Computed values

Compound & Space group & System & Theory & Result & expt. \\
\hline
CsLu7Se11 & Cmce & on the r2SCAN+rVV10 structure & TASK & computed VBM–CBM gap 2.59 eV & - \\
spinel CdFe$_2$O$_4$ & Fd-3m, cubic & - & rev-vdW-DF2 & atomic volume 11.8 A^3/atom & - \\
Tl$_2$O & R-3m, rhombohedral & at the r2SCAN+rVV10 geometry & RPA & crystal cohesive energy 2.96 eV atom⁻¹ & cohesive energy 2.69 eV per atom (heats of formation) \\
AgAsSe$_2$ & R-3m, rhombohedral & r2SCAN-optimized structure & LC-ωPBE & computed VBM–CBM gap 4.02 eV & AgAsSe2 (rocksalt (B1), Fm-3m): band gap 0.9 eV \\
ThO2 & Fm-3m & - & r2SCAN, corrected for spin-orbit coupling & formation energy per atom -4.19 eV atom⁻¹ & formation enthalpy -1226.4 kJ/mol (fluorite, 298 K, combustion calorimetry) \\
Ba$_4$Cu$_3$Ge$_{20}$ clathrate & - & - & r2SCANh & a 10.674 Å & a = 10.676 Å (diffraction) \\
orthorhombic CaZrO$_3$ & Pnma, orthorhombic & - & revPBE & formation energy per atom -3.13 eV atom⁻¹ & formation enthalpy -1767 kJ/mol (298 K, Kubaschewski's thermochemical tables) \\
In(OH)3 & R-3 & - & HSE06 & a 11.338 Å; lattice parameter c 6.874 Å & - \\
TiBr2 & P-3m1 & - & HSE06 & formation energy per atom -1.50 eV atom⁻¹ & formation enthalpy -402 kJ/mol (298 K) \\
Na$_2$ZnGe$_2$Se$_6$ & I4/mcm, tetragonal & - & HSEsol & a 7.765 Å; lattice parameter c 18.689 Å & a = 7.757, c = 18.734 Å (293 K, diffraction) \\
orthorhombic PdSe$_2$ & Pbca, orthorhombic & - & r2SCAN-L & formation energy per atom -0.30 eV atom⁻¹ & - \\
PbVO3Cl & Pnma & on the r2SCAN+rVV10 structure & mTASK & computed min. direct gap 3.01 eV & band gap 2.25 eV (powder, diffuse reflectance) \\
demicheleite-(I) (BiSI) & Pnma & - & optB86b-vdW & formation energy per atom -0.45 eV atom⁻¹ & formation enthalpy -116.3 kJ/mol (powder, 298 K, decomposition pressure measurements) \\
carobbiite (KF) & - & r2SCAN-optimized structure & DD-r2SCANH & computed VBM–CBM gap 12.16 eV & band gap 10.7 eV (rocksalt) \\
LiIn & Fd-3m & - & vdW-DF2 & atomic volume 22.7 A^3/atom & volume 19.53 Å³/atom (diffraction) \\
rocksalt CeS & - & - & r2SCAN & crystal cohesive energy 5.81 eV atom⁻¹ & cohesive energy 288.83 kcal/mol \\
TaPt$_3$ & P2$_1$/m, monoclinic & - & revPBE & atomic volume 16.1 A^3/atom & volume 15.35 Å³/atom (diffraction) \\
B2 NiAl & Pm-3m, cubic & - & r2SCAN & a 2.868 Å & a = 2.881 Å (diffraction) \\
Rb$_3$Nb$_2$AsSe$_{11}$ & Cc, monoclinic & - & HSE06+D3 & atomic volume 27.2 A^3/atom & volume 29.12 Å³/atom (diffraction) \\
BaFeSi$_4$O$_{10}$ & P4/ncc, tetragonal & - & optB88-vdW & bulk modulus B$_0$ 87 GPa & bulk modulus 62 GPa (gillespite I (tetragonal), single crystal, isothermal, static compression) \\
B1 PbS & - & - & r2SCAN+rVV10 & highest Γ-point phonon frequency including LO-TO splitting 225 cm⁻¹; longitudinal optical phonon frequency at the Γ point 225 cm⁻¹ & zone-centre LO phonon 204.8 cm⁻¹ (300 K) \\
strontium hexaferrite (SrFe$_{12}$O$_{19}$) & - & - & HSEsol & atomic volume 10.5 A^3/atom & volume 10.39 Å³/atom (diffraction) \\
hexagonal perovskite Ba$_5$Ta$_4$O$_{15}$ & - & - & vdW-DF-cx & computed min. direct gap 3.08 eV & - \\
ZB InP & - & - & vdW-DF-cx & C$_{33}$ 91.6 GPa; C$_{44}$ 41.6 GPa; C$_{66}$ 41.6 GPa & C44 46 GPa (single crystal, 298 K) \\
TlAsSe2 & P21/c, no. 14 & - & r2SCAN & a 6.365 Å; unit-cell edge length b 24.218 Å; lattice parameter c 12.733 Å; β 108.78 ° & - \\
L10 PtHg & - & - & HSE06, corrected for spin-orbit coupling & formation energy per atom -0.13 eV atom⁻¹ & - \\
Cu$_3$CdTi$_4$O$_{12}$ & Im-3, cubic & - & r2SCAN+D3 & local spin moment on Cu 0.64 μ_B & - \\
cubic V$_3$Si & - & - & PBE & bulk modulus B$_0$ 196 GPa & bulk modulus 176 GPa (300 K) \\
AuCl$_3$ & P2$_1$/c, monoclinic & - & optB88-vdW & a 6.452 Å; unit-cell edge length b 11.038 Å; lattice parameter c 6.458 Å; β 113.93 ° & a = 6.57, b = 11.04, c = 6.44 Å (X-ray cell quoted from Acta Cryst. 11, on the paper's own axes) \\
LiSrAl$_3$N$_4$ & P-1, triclinic & - & r2SCAN & crystal cohesive energy 5.07 eV atom⁻¹ & - \\
NaCl-type YbSe & - & at the r2SCAN+rVV10 geometry & RPA & bulk modulus B$_0$ 57 GPa & bulk modulus 61 GPa (298 K) \\
BaSn$_5$ & P6/mmm, hexagonal & - & vdW-DF-cx & formation energy per atom -0.36 eV atom⁻¹ & - \\